Calculated properties

crystal & symmetry & case & method & remark & result & lab value \\
\hline
Pb2SnO4 & P42/mbc & +1.2% biaxial strain in the (100) plane & PBE & - & elastic strain energy 0.846 meV atom⁻¹; mean biaxial stress (tension positive) 0.701 GPa & - \\
Cu4Mg4AsP3 & P-43m, #215 & - & PBE & - & CBM effective mass 0.07 m_e & - \\
Ga2PAs & Cm, #8 & (001)-plane biaxial strain: +4.5% & PBE & - & mean atomic volume 24 Å³/atom & - \\
Sb2Te2S & R3m, #160 & - & PBE+D3(BJ) & doubtful: the result may have an error that comes from the set-up or the analysis & average distance from the Sb site to the atoms in its nearest-neighbour shell 2.962 angstrom & - \\
ZrSi2N4 & R3m, #160 & (0001)-plane biaxial strain: +3.6% & BLYP & - & calculated band-gap energy 2.4 eV & - \\
disodium disulfide & Fm-3m, #225 & - & PET-OMat-S (machine-learned potential) & - & relative total energy (P63/mmc phase taken as zero) 507.0 meV atom⁻¹ & - \\
Sc3BPb & Pm-3m, #221 & - & PW91 & - & near-Fermi-level density of states (DOS, window half-width ≈ 0.2 eV) 0.272 states/eV per atom & - \\
scandium monosulphide & Fm-3m, #225 & constrained to the LaS lattice & r2SCAN & - & B0 9 GPa & - \\
Nb2WMoSe8 & Imm2, #44 & (010)-plane biaxial strain: +3% & PBE+D3(BJ) & - & a-axis length 3.449 angstrom; unit-cell parameter b 24.97 angstrom; lattice constant c 5.976 angstrom; ρ 7.081 g/cm3; average nearest-neighbor distance 2.582 angstrom; d_min(W–first shell) 2.560 angstrom & - \\
silicon(IV) oxide & P6222, #180 & +3% uniaxial deformation along [0001], cell otherwise fixed & HSE06@PBE & - & calculated Eg^dir 7.508 eV & unstrained SiO2 (P42/mnm): optical gap 8.75 eV (single crystal, 290 K, optical absorption threshold) \\
BaCaGa2Bi2 & P2/m, #10 & - & PBE & - & near-Fermi-level density of states (DOS, window half-width ≈ 0.2 eV) 0.351 states/eV per atom & - \\
MoSnS3Se & Pm, #6 & - & PBEsol & doubtful: it includes the strain energy of another functional's geometry & E_f -0.3 eV per atom & - \\
titanium(IV) oxide-II & - & (010)-plane biaxial strain: +0.5% & PBEsol & - & largest Ti–ligand distance in the first coordination shell 2.082 angstrom; strain perpendicular to the (010) plane -0.508 % & - \\
InGaN2 & P3m1, #156 & (0001)-plane biaxial strain: +1% & PET-OMat-S (machine-learned potential) & - & lowest optical phonon frequency at Γ (imaginary shown as negative) 112.4 cm⁻¹ & - \\
WMoO6 & P21, #4 & - & PBEsol & doubtful: this method may have relaxed the cell to another structure than the given one & reciprocal of the direction-averaged inverse hole effective mass 1.676 m_e & - \\
TiSSe & - & sheet, +2.4% uniaxial strain in its plane, at right angles to a shortest lattice vector, other dimensions held & r2SCAN & doubtful: the gap is so narrow that the bands may be crossed or inverted & calculated Eg^dir 0.112 eV & - \\